Computed values

- Pb₂CdSeTe₂ [P3̄m1, #164]: HSEsol computed band-gap energy 0.59 eV
- Zr₂CS MAX phase [P6₃/mmc, #194]: AM05 computed band-gap energy 0.00 eV; vs expt.: band gap 0 eV (211 MAX phase, hexagonal, metallic, no gap)
- LiPS₃ [C2/m, #12], ε_[010] = +1%, uniaxial: revPBE+D3 computed band-gap energy 1.76 eV
- BN, free-standing 2D crystal, under an in-plane biaxial strain of +1.5%: GFN1-xTB (tight binding) computed band-gap energy 4.09 eV
- GeSi₃O₈ [C2, #5], biaxially strained by -2.4% in the (100) plane: MS2 computed band-gap energy 5.22 eV
- WSeTe, free-standing 2D crystal: DFT (PBEsol) computed band-gap energy 1.47 eV
- Ca₂SiO₄ [P2₁/c, #14], ε_[100] = -3%, uniaxial: DFT (PBEsol) computed band-gap energy 4.81 eV
- HfSn₃O₈ [Pmmm, #47]: HSE06@PBE computed band-gap energy 3.05 eV